Calculated properties

HSE06+D3(BJ) gives ordered HfS1.5Te0.5 (C2/m) (uniaxial [010] strain of +2%, laterally clamped) a theoretical band gap of 0.70 eV.
HSE gives CrNiF6 (chromium nickel fluoride) (R-3) (-1% biaxial strain parallel to (0001)) a theoretical band gap of 2.69 eV.
HSE gives Sn3C2 (tin carbide) (I-4m2) a theoretical band gap of 0.00 eV.
HSE06+D3 predicts that C7H8N4S (P21) has a theoretical band gap of 3.66 eV.
r²SCAN predicts that the Mo-Au compound MoAu7 (P-6m2) has a theoretical band gap of 0.00 eV.
GW (G0W0@PBEsol) gives ordered Cd0.6Zn0.4Se0.6Te0.4 (Cm) a theoretical band gap of 1.14 eV.
PBEsol+DMFT gives the Ti-Mo compound Ti4Mo3 (Cm) (10 GPa) a theoretical band gap of 0.00 eV.
LDA (VWN) predicts that the La-Ir-Zn compound LaIr2Zn2 (I4/mmm) ([100]–[001] shear strain: +5.4%) has a theoretical band gap of 0.00 eV.
LAK predicts that Si5GeC4 (Imm2) (-1% uniaxial strain along [100]) has a theoretical band gap of 0.00 eV.
HSE predicts that Rb2Ag2ZrSe4 (rubidium silver zirconium selenide) (C222) (2 GPa) has a theoretical band gap of 2.62 eV.
GGA-PBEsol predicts that RuPN (Pmn2_1) (Pmn21 site ordering) (remark: doubtful: the gap is so narrow that the bands may be crossed or inverted) has a theoretical band gap of 0.03 eV.
GGA-PBEsol gives tetragonal SrSnO3 (I4/mcm) a theoretical band gap of 1.87 eV. In experiments on SrSnO3 (Pnma), the optical gap is 4.1 eV (roughly, an indirect gap, at an unstated temperature).